How well do first-principles methods describe BaFCl (P4/nmm)?

Density: calculated: GGA-PBEsol 4.722 g/cm³; DFT-LDA 4.842 g/cm³ | experiment: 4.51 g/cm³ (tetragonal, 291 K)
C11: calculated: SevenNet-l3i5 (machine-learned potential) 64.39 GPa; DFT-LDA 87.89 GPa | experiment: 71.9 GPa (sound velocities)
C13: calculated: DFT-LDA 45.89 GPa; SevenNet-l3i5 (machine-learned potential) 30.05 GPa | experiment: 31.9 GPa (sound velocities)
Bulk modulus: calculated: SevenNet-l3i5 (machine-learned potential) 37.75 GPa; DFT-LDA 55.81 GPa | experiment: 44 GPa (single crystal, 298 K, ultrasonic pulse echo and Brillouin scattering); 45 GPa (powder, high-pressure X-ray diffraction); 62 GPa
Volume: calculated: SevenNet-l3i5 (machine-learned potential) 24.34 Å³/atom; WC 22.23 Å³/atom; GGA-PBEsol 22.48 Å³/atom; revPBE 25.32 Å³/atom; mBEEF 24.18 Å³/atom; optB88-vdW 23.64 Å³/atom; PBE+D3 23.05 Å³/atom; MACE-MPA-0+D3(BJ) (machine-learned potential) 23.62 Å³/atom; GGA-PBE 24.1 Å³/atom; HSE 23.59 Å³/atom; PBEsol+D3(BJ) 22.02 Å³/atom; DFT-LDA 21.74 Å³/atom; PET-OMAD-S+D3(BJ) (machine-learned potential) 21.95 Å³/atom; r²SCAN 23.33 Å³/atom | experiment: 23.56 Å³/atom (diffraction)
C12: calculated: DFT-LDA 32.98 GPa; SevenNet-l3i5 (machine-learned potential) 19.55 GPa | experiment: 28.2 GPa (sound velocities)
C44: calculated: SevenNet-l3i5 (machine-learned potential) 15.03 GPa; DFT-LDA 21.64 GPa | experiment: 20.4 GPa (sound velocities)
C33: calculated: SevenNet-l3i5 (machine-learned potential) 51.71 GPa; DFT-LDA 77 GPa | experiment: 65.6 GPa (sound velocities)
Lattice constant a: calculated: GGA-PBEsol 4.341 Å; DFT-LDA 4.31 Å | experiment: 4.394 Å; 4.416 Å (diffraction); 4.391 Å (PbFCl type)
Lattice constant c: calculated: GGA-PBEsol 7.158 Å; DFT-LDA 7.081 Å | experiment: 7.23 Å (E01 type, X-ray diffraction); 7.225 Å (PbFCl type)